DFT results

rVV10 run on Pb2PtS6 (C2/m) finished: bulk modulus = 46 GPa
PET-OMat-S (machine-learned potential) run on monoclinic Sn3SiGe4 (Cm), +1.5% [001] uniaxial strain finished: energy relative to the unstrained cell = 1.268 meV/atom, uniaxial stress, positive in tension = 0.991 GPa
OFR2 run on CuPt-ordered GaInP2 finished: calculated smallest direct gap = 0.816 eV [lab value: band gap = 1.8 eV (CuPt-ordered, 298 K, spontaneously ordered sample, approximate value)]
PBEsol+D3 run on delafossite AgAlO2 (R-3m), +4.5% shear strain between [0001] and [11-20] finished: energy relative to the unstrained cell = 0.233 meV/atom, shear stress = 0.188 GPa
GW (G0W0@PBEsol) run on SnGeSiO6 (P312) finished: calculated smallest direct gap = 4.603 eV
GGA-PBEsol run on orthorhombic TiTaC2 (Pmmn) finished: volume = 10.5 Å³/atom
PET-OMat-S (machine-learned potential) run on tetragonal PdNi7Si4 (I-42m) finished: formation energy = -0.41 eV/atom
AM05 run on orthorhombic CrHf2N3 (Immm), +1.5% (001) biaxial strain finished: density of states within about 0.2 eV of the Fermi level = 0.311 states/eV per atom, spin polarisation near the Fermi level = -20.94 %, largest spin moment on one atom = 2.451 μB
GGA-PBEsol run on Rb2CaThO4 (P2/m), +2.4% biaxial strain in the (010) plane finished: volume = 18.7 Å³/atom
r²SCAN+SOC run on cubic ZnNb6Ta (Pm-3) finished: density of states within about 0.2 eV of the Fermi level = 1.086 states/eV per atom
r²SCAN run on orthorhombic WVO5 (Amm2) finished: density = 5.981 g/cm³, mean distance to the nearest neighbour = 1.862 Å, lattice constant a = 3.716 Å, lattice constant b = 3.758 Å, lattice constant c = 12.52 Å, mean distance from the V site to its 6 nearest neighbours = 1.948 Å
r²SCAN run on cubic perovskite strontium ferrate(IV) finished: magnetic moment = 0.79 μB/atom [lab value: saturation moment per atom = 0.7 μB (in a saturating field, 4 K, pulsed-field magnetization along [111])]
GGA-PBEsol run on hexagonal CuZnBa2P2 (P-6m2) finished: bulk modulus = 62 GPa
rSCAN run on cubic InAu4Sr (F-43m) finished: formation energy = -0.44 eV/atom
r²SCAN run on cubic NbBaO3 finished: electron-phonon coupling constant λ = 0.217, electrons' mean free path at 300 K = 15.40 nm
r²SCAN run on monoclinic Hg4SSe2Te (C2/m), keeping the Sn4SSe2Te lattice finished: mean distance to the nearest neighbour = 2.790 Å, mean distance from the Hg site to its 6 nearest neighbours = 3.035 Å